| Crystal | Symmetry | System | Functional | Remark | Result | lab value |
|---|---|---|---|---|---|---|
| ordered Ta0.25Nb0.75 | #225 | - | GGA-PBEsol | - | D(E) averaged from about 0.2 eV below to about 0.2 eV above EF 1.455 states/eV per atom; average band velocity magnitude at EF 5.378 10⁵ m/s | - |
| W2Ag | #69 | - | GGA-PBEsol | - | lattice parameter a 3.165 Å; unit cell dimension b 4.371 Å; length of lattice vector c 13.90 Å; theoretical density 16.42 g/cm^3; average nearest-neighbour interatomic distance 2.698 Å | - |
| Hf7CN6 | #166 | - | GGA-PBEsol | - | D(E) averaged from about 0.4 eV below to about 0.4 eV above EF 0.281 states/eV per atom | - |
| ThGa12 | #225 | - | PET-OMat-S (machine-learned potential) | - | formation energy from the elements 0.11 eV/atom | - |
| SnNCl | P3m1 | - | GW (G₀W₀@PBE) | - | calculated minimum direct energy gap 1.750 eV | - |
| hafnium silicon selenide (HfSiSe) | #129 | - | PET-MAD-S 1.6 (machine-learned potential) | without LO-TO splitting | maximum zone-center phonon frequency (no LO-TO splitting) 338 cm^-1 | - |
| BaPbLaPO6 | #216 | biaxially strained by +3% in the (001) plane | GGA-PBEsol | - | calculated band gap 2.61 eV | - |
| ordered Sn0.5Ge0.5S | #26 | - | rVV10 | - | electron effective mass m* 0.31 mₑ | - |
| Cd2CrO4 | #69 | - | GGA-PBEsol | not the ground state | theoretical density 7.092 g/cm^3; average nearest-neighbour interatomic distance 1.982 Å; lattice parameter a 5.092 Å; unit cell dimension b 5.094 Å; length of lattice vector c 12.31 Å; mean Cr-site bond distance (CN = 6) 1.871 Å | - |
| MgCdZn2S4 | #156 | - | MACE-MPA-0 (machine-learned potential) | - | lowest zone-center optical phonon frequency (negative if imaginary) 23.80 cm^-1 | - |
| Ho2RhCoNi2 | #62 | - | GGA-PBE | - | volume per atom 16.7 Å^3/atom | - |
| A15 V3Pb | - | - | r²SCAN | - | volume per atom 15.6 Å^3/atom | volume = 15.04 Å³/atom (diffraction) |
| Pt2Ge | #194 | - | optB86b-vdW | - | D(E) averaged from about 0.2 eV below to about 0.2 eV above EF 0.530 states/eV per atom | - |
| Zn2Hg3SeTe4 | #44 | - | r²SCAN | - | formation energy from the elements -0.34 eV/atom | - |
| Cr2Tl | #139 | - | GGA-PBE | without LO-TO splitting | maximum zone-center phonon frequency (no LO-TO splitting) 322 cm^-1 | - |
| Fe2NiPtB4 | #6 | - | GGA-PBEsol | - | formation energy from the elements -0.28 eV/atom | - |
| CsCl-type cobalt monosilicide | #221 | - | revPBE | - | D(E) averaged from about 0.2 eV below to about 0.2 eV above EF 0.837 states/eV per atom; average band velocity magnitude at EF 2.595 10⁵ m/s; spin polarization near EF -56.99 %; largest local magnetic moment (spin contribution) 0.632 μB; total energy with respect to the P213 structure 208.8 meV atom⁻¹ | - |
| ordered Cd0.2Zn0.8Se | #119 | biaxially strained by -3% in the (100) plane | PET-OMAD-S (machine-learned potential) | - | strain-induced change in total energy 14.33 meV atom⁻¹; average in-plane normal stress (+ tensile, − compressive) -3.260 GPa | - |
| Ge4SSeTe2 | - | sheet | GGA-PBE | doubtful | VBM depth below vacuum 4.41 eV | - |
| La3AlO6 | #155 | - | SevenNet-l3i5 (machine-learned potential) | - | bulk modulus B0 112 GPa | - |
| half-Heusler TiPtGe | #216 | - | GW (G₀W₀@PBE) | - | calculated band gap 1.28 eV | - |
| MoReS4 | #8 | +1% (100) biaxial strain, out-of-plane dimension fixed | PBE+D3(BJ) | - | calculated band gap 0.00 eV | - |
| CrFe2 | Fmmm | +1% biaxial strain in the (001) plane | GGA-PBEsol | - | volume per atom 11.0 Å^3/atom | - |
| Zr2TaC3 | #164 | - | PW91 | - | calculated band gap 0.00 eV | - |